Ba₂ZnGe₂OS₆ in P4̄2₁m, No. 113 by r2SCAN -> pressure derivative of the band gap 44.8 meV/GPa, calculated band-gap deformation potential dE_g/d ln V -2.06 eV, calculated volume deformation potential of the minimum direct band gap -1.97 eV, bulk modulus 45.9 GPa
Al₃RhS₆ in R3̄, No. 148 by r2SCAN -> pressure derivative of the band gap 9.6 meV/GPa, calculated band-gap deformation potential dE_g/d ln V -0.83 eV, calculated volume deformation potential of the minimum direct band gap -0.77 eV, bulk modulus 86.8 GPa
C₆H₁₈B₃Cl₆N₃Si₃ in R3c, No. 161 by r²SCAN+rVV10 -> pressure derivative of the band gap 135 meV/GPa, calculated band-gap deformation potential dE_g/d ln V -1.39 eV, bulk modulus 10.3 GPa
La₃GeS₆ in Cmc2₁, No. 36 by r²SCAN+rVV10 -> pressure derivative of the band gap -31.2 meV/GPa, calculated band-gap deformation potential dE_g/d ln V 1.82 eV, calculated volume deformation potential of the minimum direct band gap 0.71 eV, d(log moment)/d(log volume) 0.76, bulk modulus 58.4 GPa
Ag₂PdF₅ in Immm, No. 71 by r2SCAN -> pressure derivative of the band gap 0.6 meV/GPa, calculated band-gap deformation potential dE_g/d ln V -0.04 eV, calculated volume deformation potential of the minimum direct band gap -0.03 eV, d(log moment)/d(log volume) 0.28, bulk modulus 61.3 GPa
SrCaCu₂As₂ in P3̄m1, No. 164 by r2SCAN -> pressure derivative of the band gap -2.3 meV/GPa, calculated band-gap deformation potential dE_g/d ln V 0.15 eV, calculated volume deformation potential of the minimum direct band gap -4.77 eV, bulk modulus 64.5 GPa
VBr₂ in P3̄m1, No. 164 by r²SCAN+U+rVV10 -> pressure derivative of the band gap -18.4 meV/GPa, calculated band-gap deformation potential dE_g/d ln V 0.38 eV, calculated volume deformation potential of the minimum direct band gap 0.37 eV, d(log moment)/d(log volume) 0.05, bulk modulus 20.8 GPa [measured: bulk modulus 23.9 GPa]
Mg₉Si₅ in R3̄c, No. 167 by r2SCAN -> pressure derivative of the band gap -9.9 meV/GPa, calculated band-gap deformation potential dE_g/d ln V 0.62 eV, calculated volume deformation potential of the minimum direct band gap 0.58 eV, bulk modulus 62.2 GPa
C₃₀H₃₂N₂O₂S₂Si₂ in P1̄, No. 2 by r²SCAN+rVV10 -> pressure derivative of the band gap -45.1 meV/GPa, calculated band-gap deformation potential dE_g/d ln V 0.48 eV, calculated volume deformation potential of the minimum direct band gap 0.40 eV, bulk modulus 10.7 GPa
GeS in P3m1, No. 156 by r²SCAN+rVV10 -> pressure derivative of the band gap -530 meV/GPa, calculated band-gap deformation potential dE_g/d ln V 10.1 eV, calculated volume deformation potential of the minimum direct band gap 3.56 eV, bulk modulus 19.0 GPa [measured: GeS (alpha-SnS type, Pnma): bulk modulus 40.7 GPa]
Cs3TiF7 in P4/mbm by r2SCAN -> pressure derivative of the band gap -33.0 meV/GPa, calculated band-gap deformation potential dE_g/d ln V 0.83 eV, calculated volume deformation potential of the minimum direct band gap 0.83 eV, bulk modulus 25.2 GPa
C₁₆H₂₂Ce₂O₁₄P₄ in P1̄, No. 2 by r²SCAN+rVV10 -> pressure derivative of the band gap -3.9 meV/GPa, calculated band-gap deformation potential dE_g/d ln V 0.12 eV, calculated volume deformation potential of the minimum direct band gap 0.11 eV, bulk modulus 30.6 GPa
NiPSe₃ in C2/m, No. 12 by r²SCAN+rVV10 -> pressure derivative of the band gap -44.2 meV/GPa, calculated band-gap deformation potential dE_g/d ln V 1.23 eV, calculated volume deformation potential of the minimum direct band gap 1.58 eV, d(log moment)/d(log volume) 0.17, bulk modulus 27.8 GPa
Cu₂TeBr₆ in R3̄, No. 148 by r²SCAN+rVV10 -> pressure derivative of the band gap 0.4 meV/GPa, calculated band-gap deformation potential dE_g/d ln V -0.01 eV, calculated volume deformation potential of the minimum direct band gap -0.46 eV, bulk modulus 18.6 GPa
AgCuCr₂O₄ in P6̄m2, No. 187 by r²SCAN+U -> pressure derivative of the band gap 11.0 meV/GPa, calculated band-gap deformation potential dE_g/d ln V -1.72 eV, calculated volume deformation potential of the minimum direct band gap -2.59 eV, d(log moment)/d(log volume) 0.25, bulk modulus 157 GPa
KGaAs₂O₇ in P1̄, No. 2 by r2SCAN -> pressure derivative of the band gap 66.5 meV/GPa, calculated band-gap deformation potential dE_g/d ln V -3.35 eV, calculated volume deformation potential of the minimum direct band gap -3.54 eV, bulk modulus 50.4 GPa
La3Cu3Sb4 in I-43d by r2SCAN -> pressure derivative of the band gap 1.1 meV/GPa, calculated band-gap deformation potential dE_g/d ln V -0.08 eV, calculated volume deformation potential of the minimum direct band gap -0.41 eV, bulk modulus 73.8 GPa
BaCuP₂O₇ in P1̄, No. 2 by r2SCAN -> pressure derivative of the band gap 10.7 meV/GPa, calculated band-gap deformation potential dE_g/d ln V -0.61 eV, calculated volume deformation potential of the minimum direct band gap -0.52 eV, d(log moment)/d(log volume) 0.09, bulk modulus 56.6 GPa
CrF₃ in Fd3̄m, No. 227 by r²SCAN+U -> pressure derivative of the band gap 30.8 meV/GPa, calculated band-gap deformation potential dE_g/d ln V -1.94 eV, calculated volume deformation potential of the minimum direct band gap -1.93 eV, d(log moment)/d(log volume) 0.06, bulk modulus 62.9 GPa [measured: CrF3 (R-3c): bulk modulus 29.2 GPa (high-pressure neutron powder diffraction)]
ZnSO₄ in Cmcm, No. 63 by r2SCAN -> pressure derivative of the band gap 50.1 meV/GPa, calculated band-gap deformation potential dE_g/d ln V -3.73 eV, calculated volume deformation potential of the minimum direct band gap -5.88 eV, bulk modulus 74.4 GPa
AgInW₂O₈ in C2/c, No. 15 by r2SCAN -> pressure derivative of the band gap -25.5 meV/GPa, calculated band-gap deformation potential dE_g/d ln V 3.28 eV, calculated volume deformation potential of the minimum direct band gap 3.00 eV, bulk modulus 129 GPa
C₁₂H₈N₄Nd₂O₁₄ in C2/c, No. 15 by r²SCAN+rVV10 (remark: 4f levels left out) -> pressure derivative of the band gap -138 meV/GPa, calculated band-gap deformation potential dE_g/d ln V 3.36 eV, calculated volume deformation potential of the minimum direct band gap 3.36 eV, bulk modulus 24.3 GPa
SrNb(BO₃)₂ in P1̄, No. 2 by r2SCAN -> pressure derivative of the band gap -3.6 meV/GPa, calculated band-gap deformation potential dE_g/d ln V 0.37 eV, calculated volume deformation potential of the minimum direct band gap 0.10 eV, d(log moment)/d(log volume) 0.17, bulk modulus 103 GPa
C₁₀H₁₁CoNO₈ in P2₁, No. 4 by r²SCAN+rVV10 -> pressure derivative of the band gap -30.0 meV/GPa, calculated band-gap deformation potential dE_g/d ln V 0.81 eV, calculated volume deformation potential of the minimum direct band gap 0.77 eV, d(log moment)/d(log volume) 0.00, bulk modulus 27.0 GPa